First-principles data

rhombohedral Ti2WC2 (space group R3m) | GGA-PBEsol | bulk modulus 253 GPa
monoclinic HfZr2PtS8 (space group C2/m) | MVS (remark: doubtful) | electron effective mass 0.48 electron masses
antiperovskite Ba3SnO (space group Pm-3m) | GGA-PBEsol | volume 31 Å³ per atom; vs experimental value: volume = 32.34 Å³/atom (diffraction)
YZn3Sb3 (space group P63/mmc) | SevenNet-0 (machine-learned potential) | lowest optical phonon at the zone centre (negative if imaginary) -34.04 cm⁻¹
monoclinic La6As2SbP3 (space group C2/m) | TM (remark: doubtful: it includes the strain energy of another functional's geometry) | formation energy -1.5 eV per atom
wurtzite InN (space group P63mc), -1.6% uniaxial strain along [11-20] | vdW-DF2 (remark: without LO-TO splitting) | highest zone-center phonon 508 cm⁻¹; vs experimental value: InN (F-43m): highest zone-centre phonon = 457 cm⁻¹ (film, Raman scattering)
tetragonal Rb2SBr4 (space group I4/mmm) | optB88-vdW | volume 36 Å³ per atom
rhombohedral Hg7Se3Te4 (space group R3m) | GGA-PBEsol | volume 32 Å³ per atom
rock-salt zirconium(III) nitride, +2.4% uniaxial strain along [001] | HSE | density of states within about 0.2 eV of the Fermi level 0.284 states/eV per atom | mean Fermi velocity 11.63 10⁵ m/s | energy relative to the unstrained cell 11.12 meV/atom | uniaxial stress, positive in tension 11.40 GPa
Nb3IrPt2 (space group P4/mmm) | r²SCAN | resistivity times mean free path, ρλ (along c) 15.34 10⁻¹⁶ Ω m²
monoclinic ZrMoGe2Si2 (space group C2/m) | PBEsol+DMFT | calculated band gap 0.0 eV
SrMg2InZn (space group I4mm), on the lattice of SrMg2InSn | r²SCAN | resistivity times mean free path, ρλ (along c) 11.68 10⁻¹⁶ Ω m²
monoclinic HfSiP2 (space group Pm) | HSE | volume 16 Å³ per atom
monoclinic ordered Ga0.4Al0.6P (space group Cm) | r²SCAN | static dielectric constant 10
monoclinic Cd7Se2Te5 (space group C2/m) | HSE | density of states within about 0.4 eV of the Fermi level 0.171 states/eV per atom
TaAg2 (space group Cmcm) | vdW-DF-C09 | calculated band gap 0.0 eV
TaMoCN (space group P-3m1) | DFT-LDA | volume 10 Å³ per atom
tetragonal chromium disilicide (space group P4/mmm) | PET-OMat-S (machine-learned potential) (remark: not the ground state) | shear modulus (Hill average) 53.75 GPa | Young's modulus (Hill average) 143.1 GPa | elastic constant C11 147.0 GPa | elastic constant C12 129.5 GPa | elastic constant C13 111.1 GPa | elastic constant C33 335.9 GPa; vs experimental value: CrSi2 (P6222): shear modulus = 153.3 GPa (single crystal), Young's modulus = 354.6 GPa (single crystal)
tetragonal ZrCu6Al (space group P4/mmm) | rMS-RPBEl | density of states within about 0.2 eV of the Fermi level 0.547 states/eV per atom
Rh2AgZn3 (space group Cmmm) | SevenNet-l3i5 (machine-learned potential) (remark: without LO-TO splitting) | highest zone-center phonon 207 cm⁻¹
Pd2Au3In3 (space group P-62m) | SOGGA11 | density of states within about 0.2 eV of the Fermi level 0.250 states/eV per atom
rhombohedral LiMgZn3Al (space group R3m) | HSE | energy of mixing from Mg2Zn3Al and Li2Zn3Al in the R-3m structure -21.58 meV/atom
monoclinic Mg2SiGe2 (space group Cm) | r²SCAN | formation energy 0.1 eV per atom
rhombohedral ordered GaTe0.5Se0.5 (space group R3m) | PBEsol+D3 (remark: doubtful: the gap is so narrow that the bands may be inverted) | electron effective mass 0.07 electron masses
LuSb2O4Cl (space group P4/mmm), +0.8% biaxial strain in the (100) plane | MS0 | volume 15 Å³ per atom
trigonal In3GaN2As2 (space group P3m1) | GGA-PBEsol | density of states within about 0.2 eV of the Fermi level 0.094 states/eV per atom | shear modulus (Hill average) 34.40 GPa | Young's modulus (Hill average) 90.84 GPa | elastic constant C11 129.9 GPa | elastic constant C12 61.55 GPa | elastic constant C13 55.78 GPa
In2Al2N3As (space group Pm) | PET-OMAD-S (machine-learned potential) | volume 15 Å³ per atom
hexagonal SrHOBr (space group P63mc) | WC | calculated smallest direct gap 4.219 eV
tetragonal ordered Zr2Ge0.5Si0.5 (space group I422) | HSE | volume 20 Å³ per atom
CdZn2SSe2 (space group Cm), +2% uniaxial strain along [100] | rev-vdW-DF2 | energy relative to the unstrained cell 2.999 meV/atom | uniaxial stress, positive in tension 1.554 GPa
trigonal WZrS2Se2 (space group P3m1) | HSE | density of states within about 0.2 eV of the Fermi level 0.194 states/eV per atom
tetragonal VRu2Zn (space group P4/mmm), at 4 GPa | r²SCAN | density of states within about 0.2 eV of the Fermi level 0.630 states/eV per atom | mean Fermi velocity 3.755 10⁵ m/s